Simulation summary

Q: What does r²SCAN give for GeSi₂N₄ in P2₁/m, No. 11?
A: The theoretical density is 3.98 g/cm^3, the formation energy ΔE_cp relative to the most competing phases is 8 meV/atom and the energy of cohesion is 5.53 eV atom⁻¹.

Task: estimate the r²SCAN result for rock-salt TaC in Fm3̄m, No. 225.
Answer: theoretical density 14.43 g/cm^3, formation energy ΔE_cp relative to the most competing phases -30 meV/atom, energy of cohesion 8.47 eV atom⁻¹ and N(E_F) 0.30 per eV per atom
Measurements on TaC (Fm-3m) find a density of 14.48 g/cm³ (theoretical density) and a cohesive energy of 1635 kJ/mol (B1).

Task: estimate the r2SCAN+U result for the O self-interstitial in ordered Ba₀.₅Sr₂.₅FeGaO₆ in Amm2, No. 38.
Answer: binding energy for single-O insertion 0.90 eV, ΔV_rel(O_i) -0.2 Å3, change in total cell magnetisation on addition of one oxygen atom 2 μ_B and absolute value of the volume change upon addition of a single oxygen atom 0.2 Å3

Q: What does r²SCAN give for Cs₂SiF₆ in Fm3̄m, No. 225?
A: The net magnetic moment μ is 0.0 Bohr magnetons per atom.

Task: estimate the r²SCAN result for Ag₆Re₂O₈TeSe in P2₁, No. 4.
Answer: theoretical density 6.23 g/cm^3 and formation energy ΔE_cp relative to the most competing phases 46 meV/atom

Q: What does PBEsol give for CuAl2-type Cr₂B?
A: The incompressibility is 315 GPa.

Q: What does r²SCAN give for Sr₃YAlNb₄SiO₁₄ in P2₁, No. 4?
A: The theoretical density is 5.26 g/cm^3 and the energy of cohesion is 6.56 eV atom⁻¹.

Task: estimate the HSE06, as a correction to r2SCAN+rVV10 result for the (0001) surface of Ge(SeO4)2 in P-3.
Answer: E_vac − E_VBM (HSE06) 10.43 eV and depth of the HSE06 conduction band edge below the vacuum level at the most stable surface 6.31 eV

Task: estimate the r²SCAN result for Zr3Pd4P3 in Pnma.
Answer: V/N 16 Å³ per atom
In the lab, it shows a volume of 15.64 Å³/atom (295 K, diffraction).

Task: estimate the PBEsol result for a (134̄)-oriented HfMo₇N₁₂ surface in Cm, No. 8.
Answer: surface energy per unit area 1.9 J m-2

Q: What does r²SCAN give for a (001)-oriented Ca₃AlGe₂ surface in Pnma, No. 62?
A: The WF is 3.4 eV.

Task: estimate the r2SCAN+U result for Cu₆Ge₅O₁₄(SO₄) in P1, No. 1.
Answer: theoretical density 3.41 g/cm^3 and formation energy ΔE_cp relative to the most competing phases 111 meV/atom

Q: What does r²SCAN give for MgScZr₃N₅ in Cmmm, No. 65?
A: The formation energy per atom is -1.9 eV atom⁻¹.

Q: What does r2SCAN+rVV10 give for AgMgBeAlTe4 in Pc?
A: The V/N is 29 Å³ per atom.

Q: What does r²SCAN give for KNd₂CuS₄ in Cmcm, No. 63 (remark: 4f moments left out)?
A: The net magnetic moment μ is 0.0 Bohr magnetons per atom.

Task: estimate the r2SCAN+rVV10 result for Cs₂ZrO₃ in Cmcm, No. 63.
Answer: V/N 25 Å³ per atom

Task: estimate the r2SCAN+rVV10 result for Rb₂Co₃Ga₁₃ in Pmma, No. 51.
Answer: incompressibility 57 GPa

Q: What does HSE06 give for Ti₂O₃F₂ in Cmmm, No. 65?
A: The calculated direct gap E_g^dir is 4.27 eV.

Q: What does r2SCANh give for UW₇Sb₁₆O₄₈ in P1, No. 1?
A: The net magnetic moment μ is 0.0 Bohr magnetons per atom.

Task: estimate the r²SCAN result for SrCaAlSbO₆ in Pc, No. 7.
Answer: incompressibility 179 GPa

Task: estimate the r2SCAN+U result for Ba4Ni3Cr(P2O7)4 in P1 (remark: the magnetic order is undecided).
Answer: max. atomic moment 3.05 μ_B, magnetisation μ_0M 0.12 T and min(E_non-FM) − E_FM -2 meV per magnetic atom

Q: What does r²SCAN give for Mg₃Pt₄Au₂Ga₂Bi in I4/mmm, No. 139?
A: The V/N is 17 Å³ per atom.

Q: What does r²SCAN give for Ti7Ta5Pd16 in P4/mmm?
A: The formation energy per atom is -0.5 eV atom⁻¹.

Q: What does r²SCAN give for a (110)-oriented ordered Mg₀.₅Zn₀.₅Pt surface in I4/mmm, No. 139?
A: The surface energy per unit area is 1.7 J m-2.